At the DFT-LDA level, Mn at the Nb position (Mn_{Nb}) in beta-diniobium carbide (site fraction 1/18) (remark: doubtful: it includes the strain energy of another functional's geometry) shows a substitution energy E_sub of 1.49 eV.
At the r²SCAN+D3(BJ) level, BiAsSe2Te (C2/m) shows a theoretical electronic band gap of 0.59 eV.
According to DFT (PBEsol), the (1 0 0) facet of PdCs₂I₂Cl₄ (#139) (t_film = 4.0 Å) has a specific surface energy of 0.15 J m-2.
According to WC, the (101̄0) facet of AlCo₄W (#164) (t_film = 4.0 Å) (remark: doubtful: it includes the strain energy of another functional's geometry) has a specific surface energy of 2.90 J m-2.
According to r2SCAN meta-GGA, a neutral Ru-on-Ga antisite (Ru_{Ga}) in Ga₂PtRu (#123) (32-atom supercell) has a mean outward NN displacement Δr around the defect of 0.000 Å and a largest displacement of a host atom of 0.103 Å.
According to vdW-DF-cx, Sn₂Pt₃NiLa₄ (#8) (remark: doubtful: it includes the strain energy of another functional's geometry) has an alloy formation enthalpy from the Cmmm parent compounds La₂Ni₂Sn and La₂Pt₂Sn of -6.045 meV atom⁻¹.
At the DFT (PBEsol) level, the (1 1 0) facet of GaAu₃Mg₄ (#123) (t_film = 4.6 Å) shows a specific surface energy of 0.88 J m-2.
At the PET-MAD-S 1.6 (machine-learned potential) level, In at the Ga position (In_{Ga}) in Ga₂Ru₃Mg₃B (#157) (site fraction 1/6) shows a substitution energy E_sub of 0.95 eV.
At the WC level, Ir2CoAl4 (R-3m) shows a density of states within about 0.2 eV of the Fermi energy of 0.539 states/eV per atom.
At the PBEsol+DMFT level, vanadium at the Nb position in W₂NbS₃Se₃ (#156) (site fraction 1/4) shows a long-time d-shell moment in the paramagnet (maximum over sites) of 0.849 μ_B and a maximum instantaneous local moment of a d shell of 1.949 μ_B.
According to PET-MAD-S 1.6 (machine-learned potential), P at the S position (P_{S}) (site 3 of 4) in ordered Hg₀.₄Zn₀.₆S₀.₈Se₀.₂ (#8) (site fraction 1/20) has a substitution energy E_sub of 1.56 eV.
At the DFT (PBEsol) level, Pd substituting for Hf in Hf2Ge (I4/mcm) (1 in 16) shows a substitution energy E_sub of 1.32 eV.
At the r²SCAN+D3(BJ)-ATM level, Sn at the Ga position (Sn_{Ga}) in GaZnIrTi (#216) (site fraction 1/8) shows a substitution energy E_sub of 1.21 eV.
At the HSE12s level, a neutral Au-on-Sr antisite (Au_{Sr}) (14-fold site) in Au₂Sr₄N (#139) (35-atom supercell) shows a density of states within about 0.4 eV of the Fermi energy of 0.413 states/eV per atom.
According to SG4, a neutral Mg vacancy (next to 3 In, 1 Ir, 4 Mg and 3 Pd) in Mg4IrPdIn2 (P-6m2) (32-atom cell) has a density of states within about 0.4 eV of the Fermi energy of 0.447 states/eV per atom.
As measured, undoped InGaZnO4 (R-3m) has a band gap of 3.27 eV (powder, optical gap). According to r²SCAN0, Li at the Ga position (Li_{Ga}) in IGZO (#160) (site fraction 1/7) has a theoretical largest eigenvalue gap in the neighborhood of the Fermi level of 2.481 eV, a theoretical energy gap between occupied and unoccupied states of 0.978 eV, a cell spin magnetic moment of 2 μ_B and a maximum site-projected spin moment of 0.431 μ_B.
At the HSE06+D3 level, TiZrHfS₄Se₂ (#8) shows a cell volume per atom of 22.8 Å^3/atom.
At the DFT (PBEsol) level, a neutral Te vacancy defect (Vac_{Te}) in ordered InTe₀.₅Se₀.₅ (#166) (relative to the pure elements, supercell of 28 atoms) shows a formation energy of 1.22 eV.
According to DFT (PBEsol), YbHCl (#129) has a C44 of 42.17 GPa, a VRH Poisson's ratio of 0.230, a vL (polycrystal) of 3.631 km s⁻¹, a transverse wave speed cT in a polycrystalline solid of 2.150 km s⁻¹ and a ΘD (elastic) of 285.1 K.
According to HSE06 hybrid DFT, ordered Cs₀.₅Rb₁.₅TlCl₅ (#25) has a cell volume per atom of 36.5 Å^3/atom.
At the DD-RSH-CAM level, Sb at the P position (Sb_{P}) (next to 4 In) in ordered In₀.₅Ga₀.₅P₀.₅As₀.₅ (#115) (site fraction 1/8) shows a theoretical largest eigenvalue gap in the neighborhood of the Fermi level of 1.030 eV and a theoretical energy gap between occupied and unoccupied states of 1.030 eV.
According to DFT (PBEsol), the (110) surface of Ag2CuIn4 (C2/m) (12.2 Å film) (remark: doubtful) has a density of states within about 0.2 eV of the Fermi energy of 0.429 states/eV per atom.
At the r2SCAN meta-GGA level, a neutral Fe vacancy defect (Va_{Fe}) in Fe₃VTa₂ (#194) (36-atom supercell) (remark: doubtful) shows a mean outward NN displacement Δr around the defect of -0.019 Å and a largest displacement of a host atom of 0.184 Å.
At the DFT (PBEsol) level, SnLaCsF₆ (#150) shows a cell volume per atom of 17.1 Å^3/atom.